First-principles data

crystal & space group & functional & remark & calculated VBM–CBM gap [eV] & measured \\
\hline
BeMnSe$_2$ & I$\bar{4}$2d, tetragonal & HSE & - & 3.51 & - \\
ordered In$_{0.75}$Al$_{0.25}$N & Cm, monoclinic & HSE & - & 1.41 & - \\
CaFe2O4-type strontium yttrium oxide & - & HSE & - & 5.31 & band gap 6.1 eV (vacuum-ultraviolet reflectance) \\
Zr$_5$MoN$_6$ & C2/m, monoclinic & HSE & - & 0.00 & - \\
RbPuSnTe$_3$ & P2$_1$/m, monoclinic & HSE & - & 1.21 & - \\
Ni$_2$AuSn$_2$Sb$_2$ & R$\bar{3}$m, rhombohedral & r²SCAN & - & 0.00 & - \\
Ag$_3$CrF$_7$ & Cmmm, orthorhombic & HSE & - & 0.00 & - \\
Ag$_2$HfBr$_6$ & R$\bar{3}$, rhombohedral & r2SCAN+rVV10 & - & 2.76 & - \\
LaAgGa & Imm2, orthorhombic & r²SCAN & - & 0.00 & - \\
Ce$_2$PmSm$_3$N$_6$ & C2/m, monoclinic & HSE & 4f levels left out & 0.00 & - \\
Y$_2$WMoC$_3$ & Cm, monoclinic & r²SCAN & - & 0.00 & - \\
CoPt8Cu2 & C2/m & r²SCAN & - & 0.00 & - \\
As1 Ge1 I2 La4 & P2/m & r2SCAN+rVV10 & - & 0.00 & - \\
SrNb2V2O11 & Cm & HSE & - & 3.70 & band gap 2.01 eV (powder, UV-vis diffuse reflectance) \\
MnGeN2 & Pna21 & HSE & - & 2.81 & band gap 2.5 eV (powder, diffuse reflectance) \\
K$_2$CuSi$_4$O$_{10}$ & P2$_1$/m, monoclinic & HSE & - & 4.64 & - \\
BaGe$_3$Se$_4$ & Pm, monoclinic & HSE & - & 1.02 & - \\
KCdBr$_2$Cl & P2$_1$/m, monoclinic & HSE & - & 4.25 & - \\
Bi4NbO8Br & Pbcn & HSE & - & 2.79 & - \\
tetragonal silver tantalate & - & HSE & - & 3.19 & - \\
Ti$_2$PdPtCu$_2$Al$_2$ & P$\bar{4}$m2, tetragonal & r²SCAN & - & 0.00 & - \\
C$_{16}$H$_{17}$NSi & P2$_1$/m, monoclinic & HSE & - & 3.70 & - \\
Sr$_8$MgAg$_2$ & C2/m, monoclinic & r²SCAN & - & 0.00 & - \\
benzene & Pbca, orthorhombic & r2SCAN+rVV10 & - & 4.61 & optical gap 4.7 eV (lowest singlet exciton) \\